First-principles data

CdMgSTe (space group Pmm2)
functional: GGA-PBEsol
volume per atom: 28.3 Å3/atom

BaSiF6 (space group #166)
functional: r²SCAN
volume per atom: 13.0 Å3/atom
lab value: volume = 13.08 Å³/atom (diffraction)

hexagonal CdTe
functional: GGA-PBEsol
volume per atom: 34.2 Å3/atom
lab value: CdTe (F-43m): volume = 34.01 Å³/atom (diffraction)

Mg3V2O8 (space group #64), (001) biaxial strain, ε = +0.5%
functional: HSE06
volume per atom: 11.1 Å3/atom